Relaxed structures from a DFT study of B on Te's site in As2Te3 (C2/m)

They can include metastable forms and reference structures, such as a clean host or a free molecule. Learned potentials proposed many of the starting structures, and made any amorphous part.

A periodic cell (As20BTe29, charge -3), relaxed in r2SCAN+rVV10:
50
Lattice="-0.8559 0 9.9521 7.3066 -10.0542 0.0239 7.3066 10.0542 0.0239" pbc="T T T"
B 2.381 0.006 0.101
Te 5.286 -6.09 0.324
Te 5.356 -2.055 0.383
Te 5.395 1.975 0.45
Te 5.402 6.067 0.357
As 10.372 0.217 0.829
As 2.793 -1.709 1.304
As 2.748 1.713 1.317
As 10.251 -3.914 1.566
As 10.255 4.157 1.684
Te 7.41 -8.186 2.377
Te 7.433 7.986 2.734
Te 7.514 -4.016 2.776
Te 7.338 -0.011 2.885
Te 7.528 4.112 2.96
Te 10.961 1.979 3.309
Te 3.808 -3.956 3.398
Te 10.979 -1.927 3.351
Te 3.675 4.028 3.483
Te 3.516 0 3.612
As 0.94 0.012 4.102
As 8.49 -6.054 4.175
As 8.508 -1.948 4.287
As 8.515 1.963 4.287
As 8.697 5.982 4.497
As 5.078 5.884 5.435
As 5.033 -5.991 5.501
As 12.551 0.095 5.82
As 5.219 -1.961 5.879
As 5.248 1.917 5.919
Te 9.994 -0.028 6.479
Te 9.934 4.025 6.531
Te 10.048 -4.026 6.645
Te 2.684 -1.953 6.693
Te 2.725 2 6.749
Te 6.163 -4.108 7.116
Te 6.261 4.07 7.103
Te 6.253 8.052 7.176
Te 6.134 -7.978 7.311
Te 6.29 -0.041 7.421
As 10.893 -2.214 8.418
As 3.438 -3.923 8.559
As 3.198 0.01 8.749
As 3.56 3.863 8.717
As 10.618 1.913 8.825
Te 8.386 -2.043 9.603
Te -0.674 -0.053 9.638
Te 8.337 -6.168 9.697
Te 8.126 2.133 9.689
Te 8.274 6.203 9.704

A periodic cell (As20BTe29, charge -1), relaxed in r2SCAN+rVV10 with forces of up to 0.16 eV/Å left:
50
Lattice="-0.8559 0 9.9521 7.3066 -10.0542 0.0239 7.3066 10.0542 0.0239" pbc="T T T"
B 2.304 -0.001 0.126
Te 5.383 -6.007 0.327
Te 5.385 6.004 0.325
Te 5.372 -1.95 0.453
Te 5.377 1.954 0.457
As 9.708 -0.003 0.995
As 2.743 -1.708 1.337
As 2.746 1.707 1.335
As 10.242 -4.132 1.608
As 10.239 4.134 1.611
Te 7.412 -8.083 2.497
Te 7.408 8.082 2.498
Te 7.776 -0.002 2.784
Te 7.593 -4.055 2.922
Te 7.592 4.058 2.922
Te 11.175 -2.048 3.317
Te 11.167 2.048 3.324
Te 3.697 -3.945 3.459
Te 3.697 3.948 3.457
Te 3.42 0.006 3.626
As 0.856 0.001 4.108
As 8.51 -6.14 4.271
As 8.511 6.143 4.272
As 8.835 -2.058 4.419
As 8.824 2.05 4.418
As 5.021 -5.895 5.401
As 5.027 5.897 5.405
As 12.486 0 5.761
As 5.245 -1.884 5.906
As 5.245 1.884 5.907
Te 9.986 -0.002 6.489
Te 9.978 -4.031 6.631
Te 9.971 4.028 6.63
Te 2.692 -1.974 6.741
Te 2.694 1.975 6.743
Te 6.179 -4.043 7.084
Te 6.172 4.043 7.091
Te 6.13 -7.984 7.172
Te 6.133 7.988 7.176
Te 6.285 -0.001 7.451
As 10.868 -2.275 8.484
As 10.868 2.276 8.483
As 3.543 -3.79 8.72
As 3.139 0 8.742
As 3.54 3.788 8.726
Te 8.152 -2.185 9.588
Te 8.153 2.186 9.595
Te 8.302 -6.2 9.737
Te -0.763 0 9.656
Te 8.303 6.202 9.735

A periodic cell (As20BTe29, charge +1), relaxed in r2SCAN+rVV10 with forces of up to 0.11 eV/Å left:
50
Lattice="-0.8559 0 9.9521 7.3066 -10.0542 0.0239 7.3066 10.0542 0.0239" pbc="T T T"
Te 5.478 -2.105 0.236
Te 5.481 -6.206 0.294
Te 5.17 1.996 0.254
B 2.852 2.17 0.266
Te 5.43 6.069 0.445
Te 12.811 0.023 0.462
As 10.153 3.79 1.287
As 10.118 -3.94 1.376
As 3.083 -2.4 1.371
As 10.23 -0.035 1.377
As 2.466 1.929 2.248
Te 7.325 -3.987 2.431
Te 7.396 -0.012 2.501
Te 7.466 3.958 2.625
Te 7.556 7.857 2.896
Te 7.328 -8.244 3.074
Te 3.777 -4.168 3.28
Te 10.772 -2.046 3.399
Te 3.785 -0.112 3.369
Te 10.835 1.917 3.368
Te 3.38 4.207 3.64
As 8.207 -2.042 4.017
As 8.315 1.925 4.104
As 8.185 -5.693 4.274
As 8.587 5.845 4.29
As 1.421 -0.51 4.494
As 5.094 -1.971 5.657
As 5.387 -6.104 5.765
As 12.81 -0.079 5.821
As 5.177 1.944 5.763
As 5.475 6.019 5.787
Te 2.582 -2.14 6.469
Te 10.295 -0.097 6.54
Te 10.275 -3.912 6.635
Te 2.655 2.111 6.609
Te 10.226 3.897 6.573
Te 6.302 -3.95 7.087
Te 6.096 -0.056 7.191
Te 6.329 3.951 7.23
Te 6.39 -8.143 7.339
Te 6.46 8.022 7.346
As 10.977 1.871 8.484
As 3.694 4.283 8.488
As 3.811 -4.201 8.628
As 11.027 -1.999 8.599
As 2.486 0.66 8.894
Te 8.423 -5.969 9.459
Te 8.442 -2.049 9.495
Te 8.425 1.891 9.483
Te 8.495 5.914 9.558

A periodic cell (As20BTe29, charge +3), relaxed in r2SCAN+rVV10 with forces of up to 0.18 eV/Å left:
50
Lattice="-0.8559 0 9.9521 7.3066 -10.0542 0.0239 7.3066 10.0542 0.0239" pbc="T T T"
Te 5.423 -6.262 0.309
Te 5.476 -2.16 0.255
Te 5.295 2.145 0.299
B 2.985 2.229 0.26
Te 12.656 -0.02 0.362
Te 5.389 6.097 0.375
As 10.121 -3.934 1.326
As 10.105 3.791 1.323
As 3.081 -2.41 1.424
As 10.098 -0.048 1.38
As 2.577 1.95 2.226
Te 7.285 -4 2.49
Te 7.37 -0.01 2.547
Te 7.467 3.952 2.705
Te 7.4 -7.987 2.952
Te 7.594 7.927 2.985
Te 3.788 -4.197 3.302
Te 10.844 1.904 3.301
Te 10.78 -2.059 3.362
Te 3.9 -0.081 3.359
Te 3.4 4.036 3.688
As 8.231 -2.029 4.044
As 8.344 1.919 4.165
As 8.101 -5.806 4.33
As 8.594 5.882 4.324
As 1.584 -0.502 4.601
As 5.303 -6.103 5.733
As 5.147 -1.96 5.677
As 5.599 6.034 5.719
As 12.71 -0.062 5.76
As 5.267 1.906 5.828
Te 10.314 -4.015 6.369
Te 2.589 -2.099 6.502
Te 10.187 -0.102 6.507
Te 10.108 3.92 6.524
Te 2.733 2.032 6.68
Te 6.251 -3.976 7.098
Te 6.205 -0.1 7.246
Te 6.376 3.969 7.234
Te 6.292 -8.141 7.295
Te 6.405 8.052 7.313
As 10.858 1.881 8.43
As 3.679 4.3 8.384
As 10.945 -1.931 8.577
As 3.754 -4.259 8.702
As 2.699 0.652 8.986
Te 8.449 -5.998 9.419
Te 8.378 -2.095 9.499
Te 8.337 1.895 9.505
Te 8.468 5.948 9.597

A periodic cell (As20BTe29, charge -2, atomic moments summing to 0.6 μB), relaxed in r2SCAN+rVV10 with forces of up to 0.10 eV/Å left:
50
Lattice="-0.8559 0 9.9521 7.3066 -10.0542 0.0239 7.3066 10.0542 0.0239" pbc="T T T"
B 2.386 0.006 0.039
Te 5.299 -6.078 0.338
Te 5.355 -2.05 0.373
Te 5.399 6.066 0.371
Te 5.37 1.966 0.456
As 10.421 0.258 0.901
As 2.794 -1.68 1.269
As 2.74 1.698 1.261
As 10.26 -3.924 1.582
As 10.26 4.166 1.684
Te 7.406 -8.165 2.438
Te 7.447 8.013 2.744
Te 7.497 -4.003 2.775
Te 7.354 -0.015 2.878
Te 7.544 4.099 2.979
Te 10.984 1.964 3.31
Te 10.987 -1.932 3.361
Te 3.843 -3.991 3.451
Te 3.546 0.029 3.532
Te 3.665 4.033 3.508
As 0.967 0.017 4.121
As 8.455 -6.068 4.157
As 8.512 -1.943 4.293
As 8.525 1.947 4.284
As 8.71 5.953 4.523
As 5.038 -5.97 5.528
As 5.084 5.924 5.459
As 12.544 0.062 5.83
As 5.219 -1.954 5.864
As 5.27 1.933 5.899
Te 9.989 -0.044 6.527
Te 9.917 4.021 6.542
Te 10.037 -4.047 6.647
Te 2.685 -1.957 6.682
Te 2.745 1.998 6.722
Te 6.173 -4.101 7.115
Te 6.262 4.079 7.119
Te 6.263 8.027 7.164
Te 6.172 -8.008 7.304
Te 6.299 -0.041 7.396
As 10.823 -2.209 8.414
As 3.455 -3.933 8.568
As 3.214 0.013 8.687
As 3.572 3.885 8.724
As 10.626 1.906 8.873
Te 8.385 -2.042 9.628
Te -0.645 -0.05 9.582
Te 8.34 -6.148 9.699
Te 8.141 2.13 9.736
Te 8.297 6.174 9.72

A periodic cell (As20BTe29, atomic moments summing to 0.6 μB), relaxed in r2SCAN+rVV10 with forces of up to 0.23 eV/Å left:
50
Lattice="-0.8559 0 9.9521 7.3066 -10.0542 0.0239 7.3066 10.0542 0.0239" pbc="T T T"
B 2.317 -0.001 0.05
Te 5.373 -6.007 0.336
Te 5.376 6.008 0.328
Te 5.372 -1.956 0.449
Te 5.377 1.956 0.447
As 9.743 0.003 1.043
As 2.752 -1.678 1.277
As 2.753 1.681 1.273
As 10.244 -4.127 1.627
As 10.243 4.132 1.628
Te 7.425 -8.103 2.513
Te 7.421 8.106 2.51
Te 7.775 -0.005 2.782
Te 7.596 -4.046 2.932
Te 7.593 4.05 2.919
Te 11.162 -2.035 3.319
Te 11.155 2.039 3.323
Te 3.699 -3.984 3.51
Te 3.456 0.002 3.541
Te 3.71 3.979 3.499
As 0.904 0 4.119
As 8.503 -6.146 4.259
As 8.491 6.145 4.262
As 8.828 -2.044 4.429
As 8.812 2.036 4.411
As 5.041 -5.926 5.46
As 5.039 5.926 5.455
As 12.458 0.002 5.793
As 5.226 -1.893 5.878
As 5.222 1.894 5.881
Te 9.949 -0.001 6.533
Te 9.958 -4.029 6.636
Te 9.963 4.026 6.645
Te 2.677 -1.986 6.722
Te 2.674 1.986 6.72
Te 6.175 -4.043 7.091
Te 6.174 4.043 7.088
Te 6.144 -7.995 7.186
Te 6.14 7.996 7.184
Te 6.271 -0.002 7.401
As 10.797 -2.268 8.503
As 10.809 2.271 8.514
As 3.561 -3.814 8.716
As 3.155 -0.001 8.653
As 3.563 3.812 8.716
Te 8.164 -2.185 9.631
Te -0.732 0 9.615
Te 8.169 2.194 9.633
Te 8.322 -6.185 9.739
Te 8.323 6.184 9.743

A periodic cell (As20BTe29, charge +2, atomic moments summing to 0.6 μB), relaxed in r2SCAN+rVV10 with forces of up to 0.13 eV/Å left:
50
Lattice="-0.8559 0 9.9521 7.3066 -10.0542 0.0239 7.3066 10.0542 0.0239" pbc="T T T"
Te 5.479 -2.133 0.244
Te 5.453 -6.242 0.306
Te 5.261 2.086 0.27
B 2.942 2.201 0.253
Te 12.729 -0.011 0.403
Te 5.421 6.093 0.403
As 10.126 -3.946 1.331
As 10.127 3.786 1.312
As 3.091 -2.386 1.407
As 10.172 -0.052 1.383
As 2.521 1.936 2.219
Te 7.305 -4.016 2.434
Te 7.371 -0.016 2.522
Te 7.465 3.945 2.685
Te 7.307 -8.062 2.957
Te 7.585 7.924 2.956
Te 3.792 -4.174 3.288
Te 10.857 1.92 3.327
Te 10.763 -2.069 3.391
Te 3.879 -0.088 3.361
Te 3.419 4.103 3.593
As 8.204 -2.053 4.013
As 8.344 1.91 4.142
As 8.139 -5.817 4.248
As 8.594 5.879 4.3
As 1.548 -0.499 4.587
As 5.33 -6.089 5.733
As 5.139 -1.957 5.653
As 12.779 -0.044 5.788
As 5.258 1.942 5.776
As 5.55 6.044 5.755
Te 10.315 -3.956 6.513
Te 2.588 -2.103 6.481
Te 10.252 -0.096 6.499
Te 2.73 2.086 6.624
Te 10.149 3.91 6.551
Te 6.266 -3.956 7.093
Te 6.182 -0.066 7.196
Te 6.373 3.972 7.237
Te 6.342 -8.111 7.314
Te 6.452 8.061 7.333
As 10.909 1.87 8.446
As 3.71 4.296 8.425
As 10.989 -1.97 8.569
As 3.785 -4.246 8.68
As 2.634 0.666 8.922
Te 8.452 -5.985 9.423
Te 8.417 -2.058 9.485
Te 8.372 1.884 9.502
Te 8.484 5.951 9.587

A periodic cell (As20BTe29, charge -1), relaxed in r2SCAN+rVV10 with forces of up to 0.16 eV/Å left:
50
Lattice="-0.8559 0 9.9521 7.3066 -10.0542 0.0239 7.3066 10.0542 0.0239" pbc="T T T"
Te 5.539 -1.888 0.368
Te 5.481 2.011 0.431
Te 5.429 -6.03 0.456
Te 12.771 -0.089 0.521
Te 5.457 6.087 0.452
As 10.073 4.044 1.135
As 2.915 2.071 1.303
As 10.191 -3.918 1.497
As 2.846 -1.698 1.461
As 10.236 0.043 1.499
Te 7.456 -3.941 2.721
Te 7.422 0.01 2.711
Te 7.408 3.994 2.667
Te 7.509 -7.931 2.834
Te 7.736 7.924 3.008
B 2.439 -0.919 3.393
Te 3.665 4.093 3.374
Te 3.763 -4.201 3.543
Te 10.886 -2.02 3.493
Te 10.891 2.008 3.545
As 8.493 -5.914 4.242
As 8.389 2.011 4.195
As 8.389 -1.951 4.261
As 8.484 5.769 4.288
As 3.983 -1.733 4.538
As 1.361 0.435 4.535
As 5.405 2.035 5.598
As 5.295 6.035 5.838
As 5.608 -6.039 5.86
As 12.65 -0.019 5.856
Te 2.849 1.897 6.259
Te 10.166 0.01 6.705
Te 10.406 3.996 6.69
Te 10.134 -4.076 6.751
Te 2.661 -2.043 6.779
Te 6.269 0.006 7.028
Te 6.394 -3.995 7.249
Te 6.368 4.013 7.25
Te 6.395 -8.155 7.378
Te 6.245 8.02 7.363
As 3.912 -0.136 8.384
As 3.831 -3.982 8.5
As 10.875 -1.923 8.616
As 11.067 2.057 8.647
As 3.775 4.155 8.752
Te 8.298 5.839 9.318
Te 8.443 -6.054 9.65
Te 8.432 1.953 9.623
Te 8.344 -1.921 9.676
Te 1.024 0.02 9.681

A periodic cell (As20BTe29, charge +1), relaxed in r2SCAN+rVV10 with forces of up to 0.11 eV/Å left:
50
Lattice="-0.8559 0 9.9521 7.3066 -10.0542 0.0239 7.3066 10.0542 0.0239" pbc="T T T"
Te 5.485 -2.012 0.295
Te 5.448 1.904 0.271
Te 5.459 -6.136 0.415
Te 12.694 -0.012 0.361
Te 5.411 6.085 0.432
As 2.915 -2.189 1.254
As 2.888 2.038 1.341
As 10.138 0.045 1.42
As 10.173 3.989 1.408
As 10.158 -3.934 1.517
Te 7.458 0.011 2.727
Te 7.503 4.007 2.659
Te 7.566 -8.059 2.768
Te 7.511 -4.012 2.77
Te 7.554 8.02 2.753
Te 3.688 -4.112 3.279
Te 3.729 4.011 3.308
Te 10.928 -2.007 3.42
Te 10.931 2.006 3.407
As 8.565 -6.048 4.245
As 8.441 2.034 4.198
As 8.528 6.002 4.207
As 8.449 -1.989 4.258
As 0.831 -0.037 4.434
As 4.515 -1.049 4.877
B 2.732 -0.007 5.226
As 5.357 2.179 5.659
As 5.586 -6.07 5.808
As 12.669 -0.041 5.794
As 5.306 6.049 5.791
Te 2.577 -1.975 6.417
Te 2.778 1.914 6.405
Te 10.356 4.057 6.55
Te 10.13 -0.02 6.644
Te 10.131 -4.108 6.654
Te 6.139 -0.088 6.768
Te 6.393 -8.149 7.298
Te 6.47 -4.097 7.308
Te 6.36 4.061 7.262
Te 6.273 8.018 7.323
As 10.92 1.949 8.53
As 4.016 -4.235 8.599
As 10.835 -1.937 8.594
As 3.598 -0.041 8.579
As 3.709 4.167 8.715
Te 1.066 -0.054 9.583
Te 8.389 1.972 9.554
Te 8.479 5.982 9.576
Te 8.406 -6.091 9.681
Te 8.317 -1.982 9.654

A periodic cell (As20BTe29, atomic moments summing to 0.6 μB), relaxed in r2SCAN+rVV10 with forces of up to 0.10 eV/Å left:
50
Lattice="-0.8559 0 9.9521 7.3066 -10.0542 0.0239 7.3066 10.0542 0.0239" pbc="T T T"
Te 5.543 -1.851 0.343
Te 5.484 2.036 0.396
Te 5.442 -6.046 0.465
Te 5.423 6.114 0.478
Te 12.737 -0.094 0.562
As 10.115 4.008 1.197
As 2.931 -1.711 1.318
As 2.938 2.113 1.314
As 10.15 -3.922 1.516
As 10.176 0.018 1.502
Te 7.389 -3.971 2.697
Te 7.35 0.024 2.687
Te 7.382 3.986 2.667
Te 7.498 -7.981 2.84
Te 7.742 7.91 3.023
B 2.476 -1.034 3.297
Te 3.627 4.101 3.402
Te 10.781 -2.007 3.526
Te 3.75 -4.261 3.584
Te 10.847 2.022 3.55
As 8.447 -5.92 4.231
As 8.275 -1.961 4.242
As 8.34 2.006 4.197
As 8.469 5.743 4.311
As 1.454 0.374 4.437
As 4.014 -1.811 4.477
As 5.486 2.04 5.673
As 5.534 -6.044 5.854
As 12.675 -0.009 5.865
As 5.307 6.067 5.866
Te 2.916 1.891 6.249
Te 10.142 -4.061 6.744
Te 2.678 -2.055 6.735
Te 10.194 0.03 6.703
Te 10.347 3.996 6.755
Te 6.294 -0.009 7.083
Te 6.361 -3.998 7.238
Te 6.382 4.08 7.333
Te 6.404 -8.132 7.366
Te 6.244 8.045 7.402
As 3.883 -0.078 8.311
As 3.87 -3.984 8.488
As 10.882 -1.907 8.637
As 11.071 2.015 8.666
As 3.769 4.183 8.749
Te 8.323 5.883 9.439
Te 1.046 0.045 9.642
Te 8.428 1.97 9.606
Te 8.432 -6.043 9.651
Te 8.329 -1.931 9.68

A periodic cell (As20BTe29, charge +3), relaxed in r2SCAN+rVV10:
50
Lattice="-0.8559 0 9.9521 7.3066 -10.0542 0.0239 7.3066 10.0542 0.0239" pbc="T T T"
Te 5.477 -6.033 0.325
Te 5.513 -2.013 0.322
Te 12.427 0 0.317
Te 5.514 2.015 0.323
Te 5.475 6.035 0.32
As 9.864 0 1.034
As 2.962 -1.892 1.411
As 2.963 1.889 1.41
As 10.266 -4.145 1.555
As 10.267 4.142 1.56
Te 7.625 -8.149 2.766
Te 7.627 8.151 2.766
Te 7.708 -4.105 2.922
Te 7.708 4.104 2.922
Te 4.224 0.002 3.145
Te 3.812 -3.95 3.3
Te 3.813 3.95 3.297
Te 11.248 -2.068 3.396
Te 11.246 2.069 3.397
As 8.651 -6.192 4.281
As 8.651 6.191 4.281
As 8.94 -2.405 4.601
As 0.782 0 4.558
As 8.94 2.405 4.604
B 2.828 0.001 4.878
As 5.158 -6.141 5.384
As 5.16 6.143 5.383
As 12.462 0.001 5.599
As 5.731 -1.951 5.766
As 5.729 1.952 5.767
Te 3.101 -1.857 6.216
Te 3.097 1.859 6.217
Te 9.929 -4.085 6.434
Te 9.928 4.084 6.434
Te 10.025 0.001 6.568
Te 6.159 -8.002 7.029
Te 6.159 8.005 7.03
Te 6.311 -4.13 7.06
Te 6.312 4.131 7.062
Te 6.615 0.001 7.486
As 10.83 -1.99 8.44
As 10.828 1.988 8.438
As 3.768 0 8.561
As 3.711 -4.041 8.774
As 3.709 4.038 8.772
Te 8.292 -2.1 9.523
Te 1.214 -0.001 9.498
Te 8.293 2.099 9.522
Te 8.452 -6.026 9.671
Te 8.454 6.024 9.675

A periodic cell (As20BTe29, charge -3), relaxed in r2SCAN+rVV10:
50
Lattice="-0.8559 0 9.9521 7.3066 -10.0542 0.0239 7.3066 10.0542 0.0239" pbc="T T T"
Te 5.491 -1.946 0.139
Te 5.626 2.077 0.177
Te 5.396 -5.986 0.43
Te 5.424 6.247 0.456
Te 12.614 0.095 0.649
As 2.791 -1.864 0.992
As 2.992 2.238 1.172
As 9.97 -3.943 1.409
As 9.934 0.082 1.423
As 9.791 3.934 1.621
Te 7.342 -4.061 2.633
Te 7.162 -0.032 2.591
Te 7.217 4.23 2.586
Te 7.518 -7.953 2.931
Te 7.558 8.017 3.035
Te 3.774 0.005 3.344
Te 3.785 4.151 3.255
Te 3.884 -3.962 3.488
Te 10.676 -1.892 3.451
Te 10.452 1.994 3.617
As 8.119 -1.976 4.15
As 7.858 2.01 4.204
As 1.269 0.078 4.288
As 8.79 -6.223 4.523
As 8.806 6.37 4.679
As 4.967 -5.625 5.359
As 4.735 1.478 5.443
As 4.927 -1.811 5.738
As 13.261 0.071 6.096
Te 10.717 0.032 6.433
Te 2.397 2.131 6.448
Te 10.483 -3.745 6.468
Te 2.421 -1.999 6.551
As 5.707 5.826 6.576
Te 10.06 3.945 6.707
B 5.344 -0.042 6.791
Te 7.529 0.344 6.84
Te 6.089 -3.869 7.043
Te 6.35 -7.792 7.483
Te 6.49 8.108 7.849
As 4.103 4.662 8.292
As 4.147 0.079 8.465
As 3.563 -4.208 8.559
As 11.089 2.086 8.641
As 10.962 -1.754 8.727
Te 8.277 -1.882 9.476
Te 8.44 -5.926 9.562
Te 0.945 0.119 9.617
Te 8.228 2.157 9.61
Te 8.294 5.963 9.62

A periodic cell (As20BTe29, charge -1), relaxed in r2SCAN+rVV10:
50
Lattice="-0.8559 0 9.9521 7.3066 -10.0542 0.0239 7.3066 10.0542 0.0239" pbc="T T T"
Te 5.243 1.984 0.226
Te 5.338 -1.852 0.266
Te 5.407 5.984 0.284
Te 5.553 -5.823 0.364
Te 12.737 0.003 0.446
As 2.608 -1.903 1.08
As 10.129 0.053 1.273
As 2.699 1.85 1.257
As 10.153 -4.087 1.599
As 10.444 4.135 1.706
Te 7.58 -3.918 2.863
Te 7.754 4.046 2.883
Te 7.419 7.928 2.894
Te 7.529 -7.946 2.963
Te 7.618 0.122 2.959
Te 3.563 -0.096 3.083
Te 3.878 4.006 3.31
Te 3.92 -3.857 3.46
Te 11.114 -1.901 3.53
Te 11.286 2.11 3.453
As 1.166 -0.033 4.232
As 8.506 -2.01 4.395
As 8.784 2.054 4.381
As 8.75 6.152 4.378
As 8.898 -6.243 4.593
As 4.818 6.461 5.343
As 4.794 1.375 5.473
As 5.142 -5.829 5.573
As 5.278 -1.744 5.843
As 12.642 0.199 5.824
Te 2.687 -2.023 6.476
Te 2.404 2.027 6.469
Te 9.846 -3.855 6.613
Te 10.172 0.159 6.682
Te 10.101 4.062 6.741
B 5.269 -0.043 6.992
Te 6.204 8.057 7.058
Te 6.29 -7.803 7.219
Te 6.21 -3.863 7.195
Te 6.816 1.555 7.165
As 3.763 -0.09 8.396
As 3.564 -4.009 8.545
As 10.908 -1.952 8.618
As 3.513 4.067 8.612
As 11.056 2.16 8.673
Te 8.305 5.906 9.535
Te 8.355 -5.886 9.619
Te 8.341 -1.89 9.633
Te 0.69 0.015 9.59
Te 8.519 2.225 9.868

A periodic cell (As20BTe29, charge +1), relaxed in r2SCAN+rVV10:
50
Lattice="-0.8559 0 9.9521 7.3066 -10.0542 0.0239 7.3066 10.0542 0.0239" pbc="T T T"
Te 5.541 2.174 0.35
Te 5.309 6.058 0.286
Te 5.398 -6.116 0.383
Te 12.646 0.041 0.383
Te 5.696 -2.269 0.692
As 2.957 -2.16 1.348
As 10.071 0.04 1.407
As 2.972 2.001 1.4
As 10.126 3.955 1.397
As 10.029 -4.003 1.463
Te 7.382 0.051 2.621
Te 7.404 4.079 2.643
Te 7.544 8.057 2.559
Te 7.584 -8.072 2.792
Te 7.418 -4.023 2.799
Te 3.635 -4.003 3.289
Te 10.888 -1.943 3.345
Te 3.727 0.004 3.304
Te 3.79 4.02 3.319
Te 10.797 2.102 3.469
As 8.405 6.08 4.123
As 8.373 -1.946 4.157
As 1.27 -0.032 4.163
As 8.295 2.041 4.181
As 8.735 -6.277 4.483
As 5.268 5.937 5.718
As 12.683 -0.023 5.8
As 5.529 -5.918 5.887
As 4.756 1.532 5.871
As 5.808 -1.781 6.186
Te 3.245 -1.839 6.353
Te 10.195 0.043 6.544
Te 2.272 2.06 6.454
Te 10.075 -3.953 6.559
Te 10.303 4.171 6.581
B 4.715 -0.247 7.116
Te 6.062 3.795 7.106
Te 6.291 8.002 7.262
Te 6.286 -8.054 7.357
Te 6.502 -4.036 7.586
As 10.857 1.957 8.548
As 3.464 4.225 8.455
As 3.701 -4.155 8.622
As 10.883 -1.938 8.599
As 4.169 -0.122 9.098
Te 1.593 0.002 9.275
Te 8.307 2.03 9.528
Te 8.433 6.02 9.528
Te 8.323 -1.894 9.594
Te 8.286 -6.008 9.675

A periodic cell (As20BTe29, atomic moments summing to 0.6 μB), relaxed in r2SCAN+rVV10:
50
Lattice="-0.8559 0 9.9521 7.3066 -10.0542 0.0239 7.3066 10.0542 0.0239" pbc="T T T"
Te 5.279 1.971 0.172
Te 5.371 -1.899 0.295
Te 5.408 6.004 0.274
Te 5.497 -5.852 0.403
Te 12.747 0.055 0.419
As 2.65 -1.951 1.159
As 2.755 1.861 1.232
As 10.142 0.095 1.327
As 10.147 -4.092 1.62
As 10.346 4.154 1.669
Te 7.599 -3.909 2.838
Te 7.669 4.024 2.82
Te 7.436 8.017 2.762
Te 7.535 -7.952 2.928
Te 7.63 0.105 2.938
Te 3.602 -0.08 3.081
Te 3.876 3.989 3.321
Te 3.743 -3.849 3.411
Te 11.227 2.136 3.442
Te 11.119 -1.905 3.527
As 1.192 0.007 4.211
As 8.579 6.144 4.28
As 8.518 -2.01 4.388
As 8.751 2.063 4.352
As 8.884 -6.263 4.58
As 4.839 6.472 5.357
As 4.738 1.349 5.493
As 5.294 -5.869 5.736
As 12.579 0.232 5.811
As 5.299 -1.821 5.851
Te 2.72 -2.053 6.476
Te 2.351 2.017 6.473
Te 9.855 -3.851 6.627
Te 10.123 0.165 6.678
Te 10.162 4.099 6.693
B 5.263 -0.09 6.952
Te 6.192 8.106 7.025
Te 6.799 1.496 7.173
Te 6.262 -7.848 7.322
Te 6.267 -3.866 7.301
As 3.78 -0.178 8.4
As 3.558 -4.036 8.575
As 10.901 -1.923 8.639
As 3.506 4.149 8.592
As 10.979 2.171 8.672
Te 0.814 0.012 9.546
Te 8.296 5.922 9.517
Te 8.36 -5.884 9.63
Te 8.371 -1.871 9.674
Te 8.438 2.202 9.858

A periodic cell (As20BTe29, charge +1), relaxed in r2SCAN+rVV10 with forces of up to 0.11 eV/Å left:
50
Lattice="-0.8559 0 9.9521 7.3066 -10.0542 0.0239 7.3066 10.0542 0.0239" pbc="T T T"
Te 5.476 -2.168 0.304
Te 5.332 -6.209 0.449
As 2.942 -1.537 0.509
Te 5.334 6.18 0.524
Te 12.541 -0.019 0.568
Te 5.327 2.265 0.667
As 10.048 -3.864 1.357
As 9.962 -0.05 1.447
As 2.729 2.33 1.402
As 10.125 3.835 1.553
Te 7.189 -4.16 2.643
Te 7.16 -0.004 2.552
Te 7.383 4.235 2.806
Te 7.268 -8.115 2.925
Te 7.621 8.08 2.992
Te 3.381 3.961 3.376
Te 3.792 -4.097 3.591
Te 10.566 -2.079 3.562
Te 3.733 -0.048 3.582
Te 10.629 1.936 3.551
As 8.025 -2.054 4.122
As 8.078 2.003 4.151
As 8.147 -6.041 4.285
As 1.18 0.043 4.44
As 8.538 6.045 4.438
As 4.95 1.697 5.203
As 4.924 -5.869 5.48
As 5.185 -2.103 5.657
As 12.84 0.002 5.976
As 5.661 6.119 5.995
Te 10.286 -0.06 6.542
Te 6.59 0.014 6.513
Te 10.369 -4.011 6.579
Te 2.782 -1.967 6.844
Te 2.839 1.996 6.823
Te 9.898 3.957 6.758
Te 6.186 -4.14 7.087
Te 6.264 -8.023 7.418
Te 6.35 4.05 7.406
Te 6.418 8.165 7.608
As 3.787 4.266 8.541
As 3.54 -4.332 8.553
As 10.953 -1.908 8.629
As 4.298 0.653 8.551
As 10.954 1.887 8.628
B 3.215 -1.032 8.824
Te 8.305 -1.96 9.516
Te 8.338 -5.94 9.568
Te 8.266 1.988 9.703
Te 8.403 6.127 9.735

A periodic cell (As20BTe29, charge +3), relaxed in HSE06 with forces of up to 0.12 eV/Å left:
50
Lattice="-0.8559 0 9.9521 7.3066 -10.0542 0.0239 7.3066 10.0542 0.0239" pbc="T T T"
Te 5.4 -6.255 0.303
Te 5.471 -2.199 0.251
Te 12.632 -0.013 0.344
Te 5.298 2.158 0.293
B 3.018 2.261 0.276
Te 5.367 6.096 0.349
As 10.124 -3.93 1.307
As 10.126 3.773 1.322
As 3.1 -2.444 1.412
As 10.117 -0.034 1.379
As 2.597 1.97 2.236
Te 7.305 -4.002 2.501
Te 7.388 0.005 2.542
Te 7.496 3.95 2.695
Te 7.425 -7.967 2.972
Te 7.609 7.872 3.019
Te 3.772 -4.185 3.295
Te 10.759 -2.063 3.35
Te 10.843 1.897 3.292
Te 3.854 -0.06 3.354
Te 3.379 4.02 3.692
As 8.235 -2.03 4.02
As 8.363 1.921 4.146
As 8.117 -5.789 4.322
As 8.608 5.838 4.321
As 1.583 -0.533 4.62
As 5.295 -6.102 5.733
As 5.144 -1.958 5.681
As 5.575 6.016 5.733
As 12.707 -0.059 5.782
As 5.243 1.931 5.84
Te 10.327 -4.018 6.381
Te 2.61 -2.107 6.468
Te 10.206 -0.099 6.531
Te 10.124 3.903 6.518
Te 2.736 2.039 6.696
Te 6.219 -3.964 7.079
Te 6.273 -8.117 7.286
Te 6.144 -0.085 7.253
Te 6.366 3.965 7.254
Te 6.391 8.036 7.286
As 10.849 1.881 8.427
As 3.661 4.316 8.385
As 10.938 -1.925 8.575
As 3.744 -4.266 8.699
As 2.71 0.688 8.993
Te 8.463 -5.994 9.422
Te 8.394 -2.085 9.516
Te 8.356 1.903 9.521
Te 8.481 5.925 9.609
